DFT results

Calculations on xenotime-type ScAsO4(1 0 1) surface (top layer Sc, then 2 O, from the bulk band edges) with r2SCAN yield an ionization potential of 6.9 eV.
With r2SCAN+rVV10, we obtain for β-SeO2(1 1 0) surface (top layer O, then SeO) a calculated gap at face of 3.98 eV.
Calculations on Bi vacancy in TlBiTe2 (R-3m) (in the growth that favours it most) with r2SCAN+rVV10 with HSE06 band edges (remark: further charges may be stable) yield a formation energy with Fermi level in mid gap of 0.51 eV.
With r2SCAN+rVV10, we obtain for Ba2P2S6 (No. 14) a volume of 26 Å³ per atom. Experimentally, it has a volume of 25.44 Å³/atom (diffraction).